Simulation summary

* BiP3S2Te4 (R3m): HSE06+D3(BJ) computed minimum direct band gap 0.270 eV
* CaAl2Ge2O8 (P-3): PBEsol+D3 (remark: doubtful) directionally averaged hole effective mass (harmonic mean) 4.797 m0
* HfO2 (P42/nmc), at 2.5 GPa: PET-OMAD-S (machine-learned potential) C44 37.93 GPa, VRH Poisson's ratio 0.314; vs measured: HfO2 (phase not stated) at ambient pressure: Poisson's ratio = 0.25 (bulk value)
* Bi3SbS3Te3 (Pm), -2.4% uniaxial strain along [010]: r2SCAN+D3(BJ) longest Sb–X distance (X = first-shell neighbor) 2.971 Å, mean transverse normal strain 0.761 %
* ilmenite-type ZnTiO3 (R-3): SG4 total (electronic + ionic) dielectric constant 25.4; vs measured: static permittivity = 19 (ceramic, at 10 GHz)
* SiP (P-3m1): optB88-vdW cell volume per atom 21.2 Å^3/atom; vs measured: SiP (Cmc21): volume = 20.64 Å³/atom (293 K, diffraction)
* Hf2Ru3Sn (P-3m1): r2SCAN ρ 13.00 g/cm³, mean nearest-neighbour (NN) spacing 2.763 Å, lattice parameter along the a axis 4.537 Å, lattice constant c 5.580 Å, ⟨dNN⟩ (Hf site, 8-fold coordination) 2.776 Å
* SrCaZn2Te2O10 (C2): PBEsol cell volume per atom 13.3 Å^3/atom
* ZrNiSi (C2/m): r2SCAN ρ 6.598 g/cm³, mean nearest-neighbour (NN) spacing 2.438 Å, lattice parameter along the a axis 9.607 Å, cell length b 3.781 Å, lattice constant c 6.429 Å, lattice angle β of the conventional cell 129.9 °
* KB2NbO6 (R-3): PBEsol (remark: without LO-TO splitting) maximum zone-center phonon frequency (no LO-TO splitting) 1211 cm^-1
* RaCaSeTe (R3m): PET-MAD-S 1.6 (machine-learned potential) cell volume per atom 36.2 Å^3/atom
* Mn3Co (Pm-3m): r2SCAN (remark: doubtful) C44 237.1 GPa, VRH Poisson's ratio 0.296, polycrystalline longitudinal sound velocity 7.450 km/s, aggregate shear-wave velocity VS 4.013 km/s, Debye characteristic temperature from elastic data 613.7 K
* NbBSe (R-3m): rVV10 min. optical phonon freq. at Γ (imag. as negative) 98.08 cm^-1
* Sr2MgCd3In2Sn2 (C2): vdW-DF-cx electronic density of states near the Fermi level (within about 0.4 eV) 0.256 states/eV per atom
* W2Ru3Ag3 (Amm2): PET-OMAD-S (machine-learned potential) (remark: without LO-TO splitting) maximum zone-center phonon frequency (no LO-TO splitting) 231 cm^-1
* NaLi2BrI2 (I4/mmm), 3 GPa: HSE06 computed band-gap energy 5.44 eV